Simulation summary

CCSD(T)//ωB97X-D3(BJ) predicts that the reaction FeI2(CO)(g) + e⁻ → FeI(CO)⁻(g) + I(g) (remark: not checked against measurements) has a thermochemical threshold energy at 0 K of 0.51 eV.
ωB97M-V//ωB97X-D3(BJ) (ωB97X-V for some structures) predicts that the gas-phase oxidative addition Ru(PhEt) + H2O → RuH(PhEt)(OH) (PhEt: ethylbenzene) (remark: this method missed its lab check on activation energies) has an activation enthalpy at 298 K (from separated reactants, singlet path) of 28.7 kJ/mol.
r2SCAN+rVV10//rev-vdW-DF2 gives loss of one H atom from adsorbed CNH2 to the surface, forming CNH* and H*, on Si-terminated WSi2(112) in the tetragonal phase (remark: not checked against measurements; the surface itself rearranges) a reaction energy (each species adsorbed separately) of -0.36 eV.
rev-vdW-DF2 on r2SCAN+rVV10 geometries gives one Kr atom in densified a-SiO2 (at one cell's lowest site, centred 2.95 Å from the nearest atom of the undisturbed glass, closest contact Kr to O 3.03 Å) (remark: not checked against measurements; the glass is a bond-switching model) a solution energy (from the free gas, negative if bound) of 0.08 eV.
r2SCAN+rVV10//rev-vdW-DF2 predicts that the reaction Ru(dmbd)(CO)3* → Ru(CH3C(CH)C(CH2)CH3)(CO)3* + H* on Ru(10-15) (dmbd: 2,3-dimethylbutadiene) (remark: this method puts whole depositions too far uphill) has a reaction energy (each species adsorbed separately) of -1.54 eV.
RPBE//rev-vdW-DF2 predicts that iridium(IV) oxide [P4_2/mnm] (remark: not checked against measurements) has a formation energy of -0.6 eV per atom. Experimentally, IrO2 (P42/mnm) has a formation enthalpy of -243 kJ/mol (298 K, Barin thermochemical tables).
r2SCAN + a Boltzmann size-effect model gives CuAuSn [I4/mmm] ((111) top surface, current along [1-10], single crystal with fully diffuse surfaces) (remark: not checked against measurements; its bulk resistivity comes from a calculation that missed its lab check) a square-wire resistivity at 295 K (5 nm wide) of 22.8 μΩ cm, a square-wire resistivity at 295 K (10 nm wide) of 15.8 μΩ cm and a square-wire resistivity at 295 K (20 nm wide) of 12.4 μΩ cm.
r2SCAN+rVV10 predicts that the reaction HfCl4 → HfCl3* + Cl* on amorphous Al2O3 slab terminated by 7.2 F per nm² (1.11 nm² cell) (remark: an unconfirmed saddle; one patch of a glass that a learned potential made; the slab has a lower form) has a Hf-F distance at the transition state (a bond that the reaction forms) of 2.26 Å, a Cl-Al distance at the transition state (a bond that the reaction forms) of 2.27 Å, a Hf-Cl distance at the transition state (a bond that the reaction breaks) of 3.19 Å and a lower bound on the transition state's imaginary frequency of 56 cm-1.